Computed values

rhombohedral Bi by r2SCAN+D3(BJ)-ATM => volume per atom 36 Å³/atom; vs experiment: volume 35.38 Å³/atom (diffraction)
NaZnH<sub>3</sub> in #221 by PET-MAD-S 1.6 (machine-learned potential) => volume per atom 10 Å³/atom